Calculated properties

DFT (r2SCAN) predicts that HfSn3S8 [R-3m] has a calculated density of 4.629 g cm⁻³, a ⟨dNN⟩ of 2.570 Å, a lattice parameter a of 7.384 Å, a lattice constant c of 18.03 Å and an average distance from the Hf site to its 6 nearest neighbors of 2.570 Å.

HISS+SOC gives NaTe [Pbam] a theoretical smallest valence-to-conduction band gap at the same k-point of 1.052 eV.

DFT (r2SCAN) gives Cs1 Sb1 Te2 [R-3m] a formation enthalpy of -0.61 eV per atom.

MS-B86bl predicts that In1 Nb3 [P4/mmm] has a theoretical bandgap energy of 0.00 eV. In the lab, In1 Nb3 (Pm-3n) shows a band gap of 0 eV (a metal, no gap).

DFT-PBEsol gives Mo3 Ta1 Ti2 [Cmmm] (remark: without LO-TO splitting) a highest optical phonon frequency at Γ of 259 cm-1.

DFT-PBEsol gives Ni2 Si2 Ta1 [I4/mmm] (pressurized to 10 GPa) a cell volume per atom of 12.1 Å³/atom.

DFT (r2SCAN) gives Pd5 Tl1 [Cmmm] a N(E) within ~0.2 eV of EF of 0.894 states/eV per atom.

HSEsol gives BaMgAu2In2 [P-3m1] a lowest Γ-point phonon frequency excluding acoustic modes (imaginary reported as negative) of 43.06 cm-1.

DFT (r2SCAN) predicts that Se2 V1 [Pbca] has a cell volume per atom of 19.4 Å³/atom.

N12 predicts that Cd1 Pb4 Se6 Sn1 [P-3m1] (remark: doubtful: the gap is so narrow that the bands may be inverted) has a harmonic average of the effective mass of holes over crystal directions of 0.168 m_0.

BLYP gives Cu2Se [Pn-3m] a cell volume per atom of 26.0 Å³/atom. As measured, Cu2Se (F-43m) has a volume of 16.60 Å³/atom (diffraction).

DFT (r2SCAN) predicts that Ga3 Pd1 Sr2 [Pmm2] has a formation enthalpy of -0.63 eV per atom.